Calculated properties

PET-OMAD-S (machine-learned potential) predicts that zinc cadmium vanadium oxide (ZnCdV2O7) (C2) (C2-type order, 100% pairs of dissimilar atoms) has a volume per atom of 13 A^3/atom.

LDA predicts that PbSnI4 (R-3m) (+1.5% biaxial strain in the (0001) plane, other dimensions held) has a calculated band gap E_g of 1.8 eV.

PBEsol gives hafnium niobium oxide (HfNbO4) (R-3m) (biaxially strained by -2% in the (0001) plane) a DOS within ~0.2 eV of E_F of 0.826 states/eV per atom, an elastic strain energy of 6.872 meV atom⁻¹ and a half-trace of the in-plane stress tensor (compression negative) of -6.186 GPa.

PBE gives MgTiAgTl intermetallic (F-43m) (at the lattice parameters of MgHfAgTl) a net magnetization of 0.0 μB/atom.

PBE0@PBE predicts that AlIn2P2Sb (Imm2) (ε_[001] = -1%, uniaxial) has a calculated smallest direct gap of 1.638 eV.

PBE predicts that TbCo2Ge (Pnma) has a ΔH_f of -0.4 eV/atom.

PBEsol predicts that strontium lead hafnium oxide (SrPbHf2O6) (P4/mmm) has a calculated band gap E_g of 3.2 eV.

PBEsol gives Ni2SiO4 (Fd-3m) (FM) a maximum spin magnetic moment on a single atom of 1.552 μ_B. In the lab, Ni2SiO4 (Pnma) shows an ordered moment of 2.03 μB (for Ni, 2 K, neutron powder diffraction).